Simulation summary

MoTiC2 (11-20) (space group P-6m2, hexagonal) (3.6 Å slab) was studied in DFT-PBE (remark: doubtful: it includes the strain energy of another functional's geometry), where its surface energy γ equals 2.0 J/m2.
β-Ga2O3 (001) (5.6 Å slab) was studied in DFT (LDA), where its VBM depth below vacuum equals 7.1 eV.
InGaAsP (space group Pmc2_1, orthorhombic) was studied in DFT-PBE, where its atomic volume equals 25 Å^3/atom.
Within DFT-r2SCAN, 211 MAX phase Nb2AlC (10-10) (10.8 Å slab) is found to have a mean density of states in a window of roughly ±0.2 eV centred on E_F of 0.548 states/eV per atom.
Within DFT-r2SCAN, the neutral point defect V_C in Si5C (space group P-6m2, hexagonal) (36-atom simulation cell) is found to have a mean radial displacement of the defect's first coordination shell (positive outward) of -0.230 Å and a largest displacement of a host atom of 1.582 Å.
Within DFT-PBE, CaAgP (10-10) (space group P-62m, hexagonal) (18.3 Å slab) is found to have a surface energy γ of 0.9 J/m2.
Within PBE+D3(BJ), a two-dimensional (2D) nanosheet of 3R-MoSe2 (4-layer slab) (remark: doubtful) is found to have a VBM depth below vacuum of 4.8 eV.
Within MACE-MPA-0 (machine-learned potential), TiWV2Ge8 (space group C222) is found to have a ΔH_f of -0.2 eV/atom.
Al2O3 (11-20) (space group R-3, rhombohedral) (9.6 Å slab) was studied in DFT-PBEsol, where its CBM depth below vacuum equals 3.6 eV. Measurements on Al2O3 (phase not stated) find an electron affinity of 1.92 eV.
Within r²SCAN+rVV10, a two-dimensional (2D) nanosheet of CdI2-type HfS2 (3-layer slab) is found to have a CBM depth below vacuum of 5.2 eV.
Within PET-MAD-S 1.6 (machine-learned potential), Sc5InN6 (space group C2/m, monoclinic) is found to have a ΔH_f of -1.8 eV/atom.
Within DFT (LDA), the point defect Fe_Pt in ThPt2Si2 (space group Immm, orthorhombic) (biaxial ε_∥ = -1.2% on (100), 25% Fe) is found to have a mean density of states in a window of roughly ±0.4 eV centred on E_F of 0.644 states/eV per atom, a DOS spin polarization near E_F of 6.76 %, a total spin moment per cell of 1.16 μ_B and a largest on-site spin moment of 1.072 μ_B.
TaNbMo2As8 (space group P1, triclinic) was studied in DFT (LDA), where its mean density of states in a window of roughly ±0.4 eV centred on E_F equals 0.409 states/eV per atom and its NbMoAs4–TaMoAs4 mixing energy (Cm endmembers as reference) equals -0.086 meV per atom.
The (11-20) surface of TiSi3C4 (space group P3m1) (7.8 Å film) was studied in DFT-HSE06, where its CBM depth below vacuum equals 3.6 eV.
α-quartz SiO2 (0001) (5.5 Å slab) was studied in DFT-HSE06, where its CBM depth below vacuum equals 4.3 eV. When SiO2 (amorphous) is measured, the electron affinity is 0.9 eV (298 K).
The (100) surface of Ga2Al2P3Cl3 (space group C2) (20.5 Å film) was studied in vdW-DF-C09, where its calculated band gap E_g equals 1.2 eV.
The (110) surface of Nb2W3 (space group C2/m) (12.8 Å film) was studied in DFT-PBEsol, where its mean nearest-neighbour distance equals 2.669 Å, its slab thickness d between the centres of the outermost atoms equals 11.50 Å and its minimum nearest-neighbour distance equals 2.546 Å.
A two-dimensional (2D) nanosheet of 6H-PbI2 (2-layer slab) was studied in PBE+D3(BJ), where its CBM depth below vacuum equals 3.8 eV.
Within DFT (LDA), IrRhPd2 (010) (space group C2/m, monoclinic) (6.8 Å slab) is found to have a calculated band gap E_g of 0.0 eV.
Within DFT-r2SCAN, GaB5As6 (space group Cm, monoclinic) is found to have an atomic volume of 15 Å^3/atom.
Within DFT (LDA), neutral antisite Ru on the Cl sublattice (site 1 of 2) in Ru2Cl3Br3 (space group Amm2) (relative to the pure elements, supercell of 32 atoms) (remark: doubtful: it includes the strain energy of another functional's geometry) is found to have an energy of formation of 5.2 eV.
Within DFT-PBEsol, TaReS2Te2 (space group Imm2, orthorhombic) is found to have a unit cell dimension a of 7.024 Å, a lattice parameter b of 7.451 Å, a cell parameter along the c axis of 10.19 Å, a volumetric mass density of 8.550 g/cm³, a mean nearest-neighbour distance of 2.499 Å and a minimum nearest-neighbour distance of 2.362 Å.
The (10-10) surface of wurtzite InN (space group P63mc) (9.2 Å film) was studied in DFT (LDA) (remark: doubtful: it includes the strain energy of another functional's geometry), where its surface energy γ equals 1.5 J/m2.
VMn2Si (space group Fm-3m) was studied in DFT-PBEsol, where its unit cell dimension a equals 5.600 Å, its volumetric mass density equals 7.146 g/cm³, its mean nearest-neighbour distance equals 2.425 Å and its minimum nearest-neighbour distance equals 2.425 Å.
N substituting for O (site 2 of 3) in HfSi3O8 (space group C2/m) (12.5% N) was studied in PW91, where its total spin moment per cell equals 1 μ_B and its largest on-site spin moment equals 0.501 μ_B.
HfWO4 (100) (space group Pmn2_1, orthorhombic) (9.1 Å slab) was studied in DFT-PBE, where its mean density of states in a window of roughly ±0.2 eV centred on E_F equals 0.258 states/eV per atom.
Within rSCAN, rock-salt LiF (001) (22.0 Å slab) is found to have a VBM depth below vacuum of 8.2 eV. Experiment gives LiF (Fm-3m) an ionisation energy of 12.3 eV (approximate; called work function, vacuum level to valence band top).
Within DFT-HSE06, ZrTiO4 (space group P2/c, monoclinic) is found to have a calculated band gap E_g of 4.4 eV. As measured, ZrTiO4 (alloy, Pbcn) has a band gap of 3.65 eV (diffuse reflectance at room temperature).
The point defect Pb_In in In4Sb3As (space group P-43m, cubic) (1 in every 16 substituted) was studied in DFT-PBE, where its calculated E_LUMO − E_HOMO equals 0.000 eV.
Within DFT-PBEsol, the (100) surface of HfZrCu (space group I4mm) (7.9 Å film) is found to have a surface energy γ of 2.2 J/m2.
Within PET-OMAD-S+D3(BJ) (machine-learned potential), ScAl2N3 (space group Cm, monoclinic) is found to have a ΔH_f of -1.6 eV/atom.
Within DFT-PBE, WVO4 (010) (space group Cmmm, orthorhombic) (6.9 Å slab) is found to have a mean nearest-neighbour distance of 1.940 Å, a slab thickness d between the centres of the outermost atoms of 6.441 Å and a minimum nearest-neighbour distance of 1.892 Å.